Computed values

Sc2VO4 (space group C2/m) by r2SCAN+U → largest atomic moment 2.12 μB, magnetisation 0.00 T, lead of parallel spins over the best other order -121 meV per magnetic atom
CaMoO3 (space group Pnma) by r2SCAN+U → largest atomic moment 1.05 μB, lead of parallel spins over the best other order -39 meV per magnetic atom
BiNi2O4 (space group Fd-3m) by DFT-r2SCAN (remark: the magnetic order is undecided) → largest atomic moment 1.50 μB, magnetisation 0.43 T, size of the spin polarisation at Fermi level 21 %, lead of parallel spins over the best other order 1 meV per magnetic atom
Sr12Fe8O27 (space group P-1) by r2SCAN+U (remark: the magnetic order is undecided) → largest atomic moment 3.62 μB, magnetisation 0.66 T, size of the spin polarisation at Fermi level 100 %, lead of parallel spins over the best other order 0.0 meV per magnetic atom
BeCr2O4 (space group Pnma) by r2SCAN+U → largest atomic moment 2.46 μB, magnetisation 0.00 T, lead of parallel spins over the best other order -13 meV per magnetic atom [measured: ordered moment = 1.55 μB (for Cr, 4.2 K, Cr I site)]
Ba3Ru2O7 (space group I4/mmm) by DFT-r2SCAN (remark: the magnetic order is undecided) → largest atomic moment 1.15 μB, magnetisation 0.28 T, size of the spin polarisation at Fermi level 76 %, lead of parallel spins over the best other order 0.0 meV per magnetic atom
ZrVGe (space group I4/mmm) by DFT-r2SCAN → largest atomic moment 1.31 μB, magnetisation 0.00 T, size of the spin polarisation at Fermi level 0.00 %, lead of parallel spins over the best other order -50 meV per magnetic atom
Ca2Co4Ge3P (space group P4mm) by DFT-PBEsol (remark: the magnetic order is undecided) → largest atomic moment 0.20 μB, magnetisation 0.03 T, size of the spin polarisation at Fermi level 25 %, lead of parallel spins over the best other order 0.0 meV per magnetic atom
Y4CoCu3 (space group Pmm2) by DFT-r2SCAN (remark: the magnetic order is undecided) → largest atomic moment 1.34 μB, magnetisation 0.04 T, size of the spin polarisation at Fermi level 18 %, lead of parallel spins over the best other order 1 meV per magnetic atom
CrMnSi2 (space group P2_1) by DFT-r2SCAN → largest atomic moment 1.81 μB, magnetisation 0.73 T, size of the spin polarisation at Fermi level 77 %, lead of parallel spins over the best other order 37 meV per magnetic atom
Fe8Rh (space group I4/mmm) by DFT-r2SCAN → largest atomic moment 2.95 μB, magnetisation 2.42 T, size of the spin polarisation at Fermi level 67 %, lead of parallel spins over the best other order 265 meV per magnetic atom
GaTa4Te4Se4 (space group F-43m) by r2SCAN+rVV10 (remark: the magnetic order is undecided) → largest atomic moment 0.13 μB, magnetisation 0.03 T, size of the spin polarisation at Fermi level 75 %, lead of parallel spins over the best other order 3 meV per magnetic atom
CuMg3O4 (space group Pm-3m) by DFT-r2SCAN → largest atomic moment 0.39 μB, magnetisation 0.00 T, lead of parallel spins over the best other order -8 meV per magnetic atom
L10 NiPt (space group P4/mmm) by OFR2 → largest atomic moment 0.77 μB, magnetisation 0.48 T, size of the spin polarisation at Fermi level 57 %, lead of parallel spins over the best other order 31 meV per magnetic atom [measured: Ni0.5Pt0.5 (alloy, Fm-3m): ordered moment = 0.28 μB (for Ni, magnetic diffuse neutron scattering); NiPt (disordered, Fm-3m): saturation moment per atom = 0.25 μB (disordered, vibrating sample magnetometer)]
GdBiV2O8 (space group I-4m2) by DFT-HSE06 (remark: the magnetic order is undecided) → largest atomic moment 6.90 μB, magnetisation 0.49 T, lead of parallel spins over the best other order 0.0 meV per magnetic atom
ScFeCo2 (space group Fm-3m) by DFT-r2SCAN → largest atomic moment 3.09 μB, magnetisation 1.11 T, size of the spin polarisation at Fermi level 59 %, lead of parallel spins over the best other order 208 meV per magnetic atom
Gd3FeO6 (space group Cmc2_1) by DFT-r2SCAN (remark: the magnetic order is undecided) → largest atomic moment 6.86 μB, magnetisation 0.76 T, lead of parallel spins over the best other order -15 meV per magnetic atom
shandite-type Co3In2S2 by DFT-r2SCAN → largest atomic moment 0.96 μB, magnetisation 0.00 T, size of the spin polarisation at Fermi level 0.00 %, lead of parallel spins over the best other order -8 meV per magnetic atom
Sr2ScRuO6 (space group C2/m) by DFT-r2SCAN → largest atomic moment 1.54 μB, magnetisation 0.00 T, lead of parallel spins over the best other order -63 meV per magnetic atom [measured: Sr2ScRuO6 (P21/c): ordered moment = 1.97 μB (for Ru, 3 K, neutron powder diffraction)]
SrCaMn(PO4)2 (space group P-1) by r2SCAN+U → largest atomic moment 4.14 μB, magnetisation 0.00 T, lead of parallel spins over the best other order -4 meV per magnetic atom
calcium-ferrite-type CaCr2O4 by DFT-r2SCAN → largest atomic moment 2.39 μB, magnetisation 0.00 T, lead of parallel spins over the best other order -25 meV per magnetic atom [measured: ordered moment = 2.88 μB (for Cr, 1.5 K, neutron powder diffraction)]
Na4IrO4 (space group I4/m) by DFT-r2SCAN → largest atomic moment 1.17 μB, magnetisation 0.00 T, lead of parallel spins over the best other order -9 meV per magnetic atom
Nb8Fe (space group R-3) by r2SCAN+rVV10 → largest atomic moment 2.18 μB, magnetisation 0.00 T, size of the spin polarisation at Fermi level 0.00 %, lead of parallel spins over the best other order -53 meV per magnetic atom
defect chalcopyrite CoGa2S4 by DFT-r2SCAN → largest atomic moment 2.35 μB, magnetisation 0.00 T, lead of parallel spins over the best other order -9 meV per magnetic atom